Computed values

compound, symmetry, system, method, remark, result, expt.
B2 NiMn, Pm-3m, -, r2SCAN meta-GGA, -, net magnetic moment μ 2.40 Bohr magnetons per atom, -
tetragonal LaOs2Al2B, P4/mmm, -, DFT (PBEsol), without LO-TO splitting, highest phonon wavenumber at q = 0 (without LO–TO splitting) 626 cm-1, -
Nb, -, -, SG4, -, calculated energy band gap 0.00 eV, "band gap = 0 eV (a metal, no gap)"
orthorhombic K2PdCl3Br, Amm2, -, vdW-DF-cx, -, cell volume per atom 29.3 Å³/atom, -
orthorhombic Ca2PdPtGe6, Amm2, -, PET-OMat-S (machine-learned potential), -, θD from elastic constants 198.8 K, -
Sn5GeSi4C2, Cm, -, PET-MAD-S 1.6 (machine-learned potential), without LO-TO splitting, highest phonon wavenumber at q = 0 (without LO–TO splitting) 787 cm-1, -
cubic LiYC, F-43m, -, r2SCAN meta-GGA, -, hole effective mass (harmonic mean over directions) 0.994 m0, -
MoCo2, Cmcm, at 10 GPa, MACE-MPA-0 (machine-learned potential), -, lowest optical phonon frequency at Γ (imaginary shown as negative) 104.9 cm-1, -
orthorhombic ZrNiSi, Pnma, -, OFR2, doubtful: it includes the strain energy of another functional's geometry, E_f -0.92 eV per atom, -
Sn5PbO8, P-1, -, rVV10, -, E_f -1.42 eV per atom, -
cubic TiAuGa, F-43m, -, DFT (PBEsol), -, E_f -0.43 eV per atom, -
tetragonal Hf2GaPb3, P-4m2, at 3 GPa, DFT (PBEsol), -, lowest optical phonon frequency at Γ (imaginary shown as negative) 28.46 cm-1, -
trigonal BaPbBO3Br, P3, (0001) in-plane biaxial strain of -2.4%, r2SCAN meta-GGA, -, unit-cell parameter a 4.994 angstrom; lattice constant c 7.353 angstrom; D_calc 5.053 g/cm³; average nearest-neighbor distance 1.955 angstrom; shortest bond length from Ba to its first coordination sphere 2.557 angstrom; longest Ba bond length in the first coordination shell 2.557 angstrom, -
YVO4, I41/amd, -, PET-OMat-S (machine-learned potential), -, cell volume per atom 13.8 Å³/atom, volume = 13.28 Å³/atom (diffraction)
Y3PTe2, P-3m1, -, HSE06 hybrid DFT, doubtful: it includes the strain energy of another functional's geometry, E_f -1.70 eV per atom, -
monoclinic As2Se3, C2/m, "-1.5% uniaxial deformation along [010], cell otherwise fixed", rVV10, -, calculated min. direct gap 0.564 eV, "unstrained As2Se3 (phase not stated): smallest direct gap = 2.2 eV (single crystal, optical absorption and photoconduction)"